First-principles data

- RbAlGeO4 in P63: rSCAN calculated band gap 4.34 eV
- orthorhombic SnGeSi6 in No. 38: DFT-PBE mean distance from Sn to its 4 nearest neighbours 2.556 Å
- tetragonal RuFe2Ni(110) slab in No. 123, slab thickness = 6.3 Å: DFT-r2SCAN (remark: doubtful: it includes the strain energy of another functional's geometry) surface energy 2.19 J/m2
- rhombohedral Mg2CdZnO4 in No. 166: DFT-PBEsol lattice constant a 3.073 Å, lattice constant c 30.38 Å, density 5.823 g/cm³, mean distance to the nearest neighbour 2.150 Å, shortest distance between two atoms 2.115 Å
- hcp Ru(0001) slab, slab thickness = 6.4 Å: RPBE work function 4.78 eV; vs experimental value: work function 5.4 eV ((0001) face)
- tetragonal ZrGeO4 in No. 119: DFT-PBEsol (remark: doubtful: it includes the strain energy of another functional's geometry) formation energy -2.52 eV/atom
- tetragonal MgY2Ge2 in No. 127, V_Mg⁰, 30 atoms per supercell, pure elements as reference: MACE-MPA-0 (machine-learned potential) formation energy 1.32 eV
- Zr3O in P6322, W substituting for Zr, 1 in 18: DFT-PBE (remark: doubtful: it includes the strain energy of another functional's geometry) substitution energy 1.94 eV
- monoclinic GeSiO4(001) slab in No. 4, slab thickness = 7.0 Å: PBE+D3 electron affinity 5.05 eV
- Al6P2NAs3 in P31m: SCAN hole mass (harmonic mean over directions) 0.342 m_e, energy of mixing from Al2PAs and Al2NAs in the P3m1 structure -40.70 meV/atom
- monoclinic MoAg(010) slab in No. 11, slab thickness = 12.3 Å: DFT-PBEsol surface energy 2.06 J/m2
- rhombohedral Al2PAs in No. 160: DFT-PBEsol mean electron effective mass 0.31 m_e
- tetragonal LaCuOSe(100) slab in No. 129, slab thickness = 4.0 Å: r2SCAN+D4 (remark: doubtful: it includes the strain energy of another functional's geometry) surface energy 0.86 J/m2
- rhombohedral CdZnSe2(11-20) slab in No. 160, slab thickness = 6.2 Å: PET-OMAD-S (machine-learned potential) surface energy 0.36 J/m2
- tetragonal GaAl2PAs2 in No. 119: DFT (LDA) hole mass (harmonic mean over directions) 0.192 m_e
- monoclinic InGa3AsPSb2 in No. 8: MACE-MPA-0 (machine-learned potential) formation energy -0.22 eV/atom
- V2CSi in R-3m, (11-20) surface, 5.7 Å film: DFT-r2SCAN mean distance to the nearest neighbour 2.092 Å, distance between the film's outermost nuclei 4.485 Å, shortest distance between two atoms 1.955 Å
- HfVSi4 in Amm2, (010) surface, 3.6 Å film: DFT-PBE mean distance to the nearest neighbour 2.453 Å, distance between the film's outermost nuclei 3.297 Å, shortest distance between two atoms 2.369 Å
- α-Ga2O3 in R-3c, (0001) surface, 6.8 Å film: SevenNet-l3i5 (machine-learned potential) surface energy 0.77 J/m2
- orthorhombic InAlAsP in No. 25, P_As⁰, 32 atoms per supercell, pure elements as reference: MACE-MPA-0 (machine-learned potential) formation energy -0.16 eV
- 2H-SnS2 in P-3m1, sheet, 2 layers: PBE+D3 cleavage energy 0.34 J/m2
- triclinic In6Al4As8SbP in No. 1: DFT (LDA) (remark: doubtful: the gap is so narrow that the bands may be inverted) mean electron effective mass 0.03 m_e
- monoclinic Cd2Sn3O8(100) slab in No. 12, slab thickness = 10.6 Å: PBE0@PBE calculated band gap 4.03 eV
- C15 YIr2 in Fd-3m, neutral Ir vacancy, 24-atom cell, Ir-rich: DFT-PBEsol formation energy 2.44 eV